DFT results

- SrTiO3 (P63/mmc): rigid-ion Morse (force field) volume per atom 12.6 Å³/atom [measured: SrTiO3 (Pm-3m): volume 11.91 Å³/atom (diffraction)]